Formula; Symmetry; Case; Method; Remark; Result; experiment
HfPtPd2Ge2; P2/m, no. 10; strained +3.6% in shear between [100] and [010]; PBE; -; "average DOS within approximately ±0.4 eV of the Fermi level 0.556 states/eV per atom; energy difference ΔE with respect to the unstrained lattice 2.514 meV atom⁻¹; shearing stress 1.352 GPa"; -
GaAlO3; R3; +3% biaxial strain in the (0001) plane; GW (G0W0@PBEsol); -; calculated smallest valence-to-conduction band gap at the same k-point 5.531 eV; GaAlO3 (alloy, R-3c): band gap = 6.45 eV (film, XPS energy-loss onset)
SiSnO4; P-4m2, no. 115; -; PW91; -; calculated energy band gap 1.4 eV; -
Sn; P6_3/mmc, no. 194; -; PBEsol; -; V/N 35 Å^3/atom; Sn (I41/amd): volume = 27.05 Å³/atom (diffraction)
AlB2-type VB2; P6/mmm; -; r2SCAN; -; V/N 8 Å^3/atom; volume = 7.82 Å³/atom (diffraction)
hcp Al; P63/mmc; started as hcp; SevenNet-l3i5 (machine-learned potential); -; bulk elastic modulus 74 GPa; Al (Fm-3m): bulk modulus = 70 GPa
ZrPtSe2Te2; -; sheet; revTPSS; doubtful; VBM depth below vacuum 4.8 eV; -
beta-Mg2Si; -; -; BLYP+D3(BJ); -; "ν (Hill average) 0.173; polycrystalline longitudinal sound velocity 8.095 km s⁻¹; polycrystalline transverse sound velocity 5.089 km s⁻¹; Debye temperature from elastic wave velocities 611.4 K"; Poisson's ratio = 0.18, Debye temperature = 398 K
β-Si3N4; -; +2.4% isotropic strain within the (0001) plane; PBEsol; -; "energy difference ΔE with respect to the unstrained lattice 20.00 meV atom⁻¹; average in-plane normal stress (+ tensile, − compressive) 12.56 GPa"; -
InGaAl2Se6; R3, no. 146; -; WC; -; "elastic stiffness constant C44 26.54 GPa; ν (Hill average) 0.308; polycrystalline longitudinal sound velocity 4.594 km s⁻¹; polycrystalline transverse sound velocity 2.422 km s⁻¹; Debye temperature from elastic wave velocities 286.4 K"; -
BaCdPF; P4/nmm, no. 129; -; LDA; -; min. optical phonon freq. at Γ (imag. as negative) 63.45 cm-1; -
In2GaAlAs4; Pmm2, no. 25; strained +2.4% in shear between [100] and [001]; PBE; -; "mean distance to the closest neighbouring atom 2.537 angstrom; distance from gallium to the closest atom in its first coordination shell 2.509 angstrom; distance from Ga to its farthest first-shell neighbor 2.536 angstrom"; -